Q: What does DFT-PBEsol give for the (010) Pd5Se surface (space group C2/m, no. 12) (film 8.7 angstroms in thickness)?
A: The N(E) within ~0.2 eV of EF is 0.938 states/eV per atom.

Q: What does DFT (LDA) give for the (010) Sc2NiAs surface (space group Amm2, no. 38) (film 7.3 angstroms in thickness)?
A: The work function is 3.8 eV.

Experiment gives CsAgTeS3 (P21/c) a = 7.832, b = 10.803, c = 8.668 Å (on the paper's own axes).
Task: estimate the DFT-r2SCAN result for CsAgTeS3 (space group P21/c, no. 14).
Answer: unit-cell parameter a 7.962 Å, unit cell dimension b 10.93 Å, unit cell dimension c 8.720 Å and lattice parameter β (conventional cell) 105.9 deg

Q: What does DFT-HSE06 give for the (001) Sc2Ta3C4 surface (space group C2/m, no. 12) (film 13.7 angstroms in thickness)?
A: The N(E) within ~0.2 eV of EF is 0.247 states/eV per atom.

Q: What does DFT-r2SCAN give for a neutral Sb monovacancy (V_Sb) (site 1 of 2) in Al8PAs5Sb2 (space group Cm, no. 8) (48-atom supercell, referenced to the pure elements)?
A: The formation energy E_f is 2.9 eV.

Task: estimate the r²SCAN+D3(BJ)-ATM result for C incorporated on the N sublattice (C_N) (site 2 of 4) in Sc5GaN6 (space group Pmmm, no. 47) (sublattice concentration 1/24).
Answer: calculated energy of the lowest unoccupied state relative to the highest occupied state 0.000 eV

Task: estimate the DFT-PBEsol result for the (100) InGa3Al2N6 surface (space group C2, no. 5) (film 9.6 angstroms in thickness).
Answer: IP 5.8 eV

Q: What does DFT-r2SCAN give for P substituting for O (next to 5 Hf and 1 Zr) in Hf3ZrO (space group P1) (1 in 6)?
A: The N(E) within ~0.4 eV of EF is 0.601 states/eV per atom.

Task: estimate the DFT-PBEsol result for the (10-10) ZrRhAs surface (space group P-62m, no. 189) (film 17.2 angstroms in thickness) (remark: doubtful: the cell's symmetry or starting geometry may have kept it from a lower structure).
Answer: mean distance to the closest neighbouring atom 2.568 Å, film thickness measured between the outermost atomic centers 15.81 Å and shortest interatomic distance 2.469 Å

Task: estimate the DFT-PBEsol result for the (11-20) AlNbC2 surface (space group R-3m, no. 166) (film 4.7 angstroms in thickness).
Answer: surface formation energy 3.1 J/m2

Task: estimate the HISS result for a neutral Te-on-Se antisite in a sheet of Sb2SeTe2 (20-atom cell).
Answer: calculated widest band gap in the vicinity of the Fermi level 1.103 eV and calculated energy of the lowest unoccupied state relative to the highest occupied state 1.103 eV

Q: What does SevenNet-0 (machine-learned potential) give for InAl5 (space group P4/mmm, no. 123)?
A: The single-crystal elastic constant C11 is 83.93 GPa, the single-crystal elastic constant C12 is 52.99 GPa, the single-crystal elastic constant C13 is 51.33 GPa, the single-crystal elastic constant C33 is 77.09 GPa and the single-crystal elastic constant C44 is -0.38 GPa.

Task: estimate the HISS+SOC result for the (100) La2Ni3Si2 surface (space group C2/m, no. 12) (film 9.5 angstroms in thickness).
Answer: calculated bandgap 0.0 eV

Q: What does DFT (LDA) give for neutral H in an interstitial position (H_i) in ScNi6P4 (space group P-6m2, no. 187) (33-atom supercell)?
A: The N(E) within ~0.4 eV of EF is 0.506 states/eV per atom.

Task: estimate the rMS-RPBEl result for the (100) MgBiS2Br surface (space group C2/m, no. 12) (film 6.3 angstroms in thickness) (remark: doubtful: it includes the strain energy of another functional's geometry).
Answer: surface formation energy 0.3 J/m2

Task: estimate the DFT-HSE06 result for neutral Cu in an interstitial position (Cu_i) in InGaAl2Sb4 (space group Amm2, no. 38) (32-atom supercell).
Answer: calculated widest band gap in the vicinity of the Fermi level 0.722 eV and calculated energy of the lowest unoccupied state relative to the highest occupied state 0.000 eV

Task: estimate the MS-B86bl result for Ba4Zn3F14 (space group P-62m, no. 189) (remark: doubtful: it includes the strain energy of another functional's geometry).
Answer: ΔHf -3.1 eV per atom

Task: estimate the DFT-r2SCAN result for HfTiGe (space group P-62m, no. 189).
Answer: ΔHf -0.8 eV per atom

Q: What does DFT-HSE06 give for the (11-20) surface of Hf3NbC2Si2 (space group P3m1) (6.4 Å film)?
A: The N(E) within ~0.2 eV of EF is 0.410 states/eV per atom.

Q: What does DFT-r2SCAN give for FePt5Zn4 (space group P4/mmm, no. 123)?
A: The volume per atom is 14 Å³/atom.

Q: What does DFT-PBEsol give for Zr2TaNb2Fe (space group C2/m)?
A: The calculated bandgap is 0.0 eV.

Task: estimate the HISS+SOC result for Pb4Cd2S3Se3 (space group C2/m, no. 12).
Answer: calculated smallest direct gap 1.111 eV and hole effective mass (harmonic mean over directions) 0.249 m0

Q: What does r²SCAN+D3(BJ) give for Cu2SnCl6 (space group R-3, no. 148)?
A: The calculated bandgap is 0.9 eV.

Task: estimate the MACE-MPA-0 (machine-learned potential) result for a neutral Ta vacancy (next to 5 Ta and 3 W) in Ta3W2Mo (space group Pm) (36-atom cell, from the pure elements).
Answer: formation energy E_f 3.4 eV

Q: What does DFT-r2SCAN give for the (11-20) surface of GeSi3C (space group R-3m) (3.6 Å film)?
A: The mean distance to the closest neighbouring atom is 2.008 Å, the film thickness measured between the outermost atomic centers is 2.905 Å and the shortest interatomic distance is 1.412 Å.

Task: estimate the DFT-PBEsol result for the (001) Ti2Ta2Nb2C3 surface (space group C2/m, no. 12) (film 7.2 angstroms in thickness).
Answer: N(E) within ~0.2 eV of EF 0.835 states/eV per atom

Task: estimate the rVV10 result for a two-dimensional structure of BiIn3Sb2Te9 (space group Cm, no. 8) (2-layer slab) (remark: doubtful).
Answer: CBM depth below vacuum 5.1 eV

Q: What does HSE03 give for the (010) Ta3TiC3Si surface (space group Cm, no. 8) (film 7.6 angstroms in thickness)?
A: The calculated bandgap is 0.0 eV.

Task: estimate the DFT-HSE06 result for TaNbMo5P7 (space group P3m1).
Answer: N(E) within ~0.4 eV of EF 0.345 states/eV per atom

Q: What does r²SCAN+D3(BJ) give for Au incorporated on the Nb sublattice (Au_Nb) in 1T-NbS2 (space group P-3m1, no. 164) (sublattice concentration 1/9)?
A: The substitutional energy is 4.7 eV.

Task: estimate the DFT-PBEsol result for Ti3ZnAl2 (space group P4/mmm, no. 123).
Answer: bulk modulus 121 GPa

Q: What does r²SCAN+D3(BJ)-ATM give for NbW2S3Te2Se (space group Cm, no. 8)?
A: The ΔHf is -0.7 eV per atom.